Within PET-OMAD-S (machine-learned potential), rhombohedral CdBeSSe (R3m, No. 160) (remark: without LO-TO splitting) is found to have a highest zone-center phonon of 577 cm⁻¹.
α-Ta2C (P-3m1) (at 3 GPa) was studied in PET-OMAD-S (machine-learned potential) (remark: without LO-TO splitting), where its highest zone-center phonon equals 675 cm⁻¹.
rock-salt RbF (Fm-3m, No. 225) was studied in GGA-PBEsol (remark: without LO-TO splitting), where its highest zone-center phonon equals 147 cm⁻¹. As measured, it has a highest zone-centre phonon of 156 cm⁻¹ (far-infrared reflection).
rock-salt PbTe was studied in GGA-PBEsol (remark: without LO-TO splitting), where its highest zone-center phonon equals 46 cm⁻¹. As measured, PbTe (Fm-3m) has a highest zone-centre phonon of 31.7 cm⁻¹ (a transverse optical mode, at 300 K).
Within GGA-PBEsol, antifluorite Li2Se (Fm-3m) (+2% biaxial strain in the (111) plane) (remark: without LO-TO splitting) is found to have a highest zone-center phonon of 345 cm⁻¹.
AlB2-type VB2 (P6/mmm, No. 191) was studied in PET-OMAD-S (machine-learned potential) (remark: without LO-TO splitting), where its highest zone-center phonon equals 930 cm⁻¹.
tetragonal W3Ta (P42/mmc, No. 131) was studied in r²SCAN (remark: without LO-TO splitting), where its highest zone-center phonon equals 249 cm⁻¹.
cubic RuGa (Pm-3m, No. 221) (using the RuSi cell parameters) was studied in GGA-PBE (remark: without LO-TO splitting), where its highest zone-center phonon equals 259 cm⁻¹.
Within PET-MAD-S 1.6 (machine-learned potential), hexagonal IrCu (P-6m2, No. 187) (remark: without LO-TO splitting) is found to have a highest zone-center phonon of 249 cm⁻¹.
MgO (Fm-3m) (-1.6% uniaxial strain along [001]) was studied in GGA-PBEsol (remark: without LO-TO splitting), where its highest zone-center phonon equals 447 cm⁻¹. Experimentally, unstrained MgO (rocksalt, Fm-3m) has a highest zone-centre phonon of 396 cm⁻¹ (single crystal, 300 K, infrared spectroscopic ellipsometry).
InAl2P2As (I-4m2) was studied in DFT-LDA (remark: without LO-TO splitting), where its highest zone-center phonon equals 424 cm⁻¹.
Within GGA-PBEsol, orthorhombic NbTaMo2 (Cmmm, No. 65) (remark: without LO-TO splitting) is found to have a highest zone-center phonon of 241 cm⁻¹.
tetragonal Zn2HgSSe2 (I-4m2, No. 119) was studied in PET-OMat-S (machine-learned potential) (remark: without LO-TO splitting), where its highest zone-center phonon equals 264 cm⁻¹.
hcp Lu was studied in GGA-PBE (remark: without LO-TO splitting), where its highest zone-center phonon equals 122 cm⁻¹.
RhIrAgCu (P3m1) was studied in GGA-PBEsol (remark: without LO-TO splitting), where its highest zone-center phonon equals 243 cm⁻¹.
tetragonal BGa2AlN4 (P-42m, No. 111) was studied in PET-OMat-S (machine-learned potential) (remark: without LO-TO splitting), where its highest zone-center phonon equals 739 cm⁻¹.